Simulation summary

* FeAgS2 in I-42d: r2SCAN density 4.55 g/cm^3, energy relative to competing phases -33 meV per atom, atomisation energy per atom 3.80 eV atom⁻¹; vs experimental value: density 4.53 g/cm³ (chalcopyrite)
* Mg3N2 in P42/nmc: HSE06 average volume per atom 12.7 Å³/atom
* orthorhombic MnGeN2: HSE06 calculated bandgap energy 2.81 eV; vs experimental value: band gap 2.5 eV (powder, diffuse reflectance)
* Sb2Se2S in Pnma, start: r²SCAN: GW (G0W0 from r²SCAN) calculated bandgap energy 1.61 eV; vs experimental value: Sb2Se2S (alloy, Pnma): band gap 1.25 eV (nanostructure, optical absorption)
* InCa2 in Pnma: r2SCAN magnetic moment 0.00 μ_B/atom
* AsI3 in P-3: r²SCAN+D4 enthalpy of formation -0.20 eV atom⁻¹; vs experimental value: AsI3 (D0_5, trigonal, R-3): formation enthalpy -58.2 kJ/mol, or -0.151 eV/atom (298 K)
* PON in P-1: r²SCAN+rVV10 average volume per atom 14.7 Å³/atom
* YMnGe in Pnma: r2SCAN max. atomic moment 3.84 μ_B, Js 0.00 T, abs((N_↑ − N_↓)/(N_↑ + N_↓)) at EF 0.0 %, ferromagnetic stabilization energy relative to the lowest competing magnetic order -75 meV per magnetic atom
* Ni2Na5F12 in C2: r²SCAN+U (remark: the magnetic order is undecided) magnetic moment 0.05 μ_B/atom
* HoO(OH) in Pmn21: PBEsol electronic part of the relative permittivity (εel) 3.91, min ω_opt(Γ) 57 cm⁻¹, maximum phonon frequency ω_max at Γ (with NAC) 3570 cm⁻¹
* PtSeS in P3m1: r2SCAN average volume per atom 21.6 Å³/atom
* MoNb3Ta3Ti in Pmm2: r²SCAN+rVV10 density 11.53 g/cm^3, atomisation energy per atom 7.04 eV atom⁻¹, density of states at the Fermi level 1.40 per eV per atom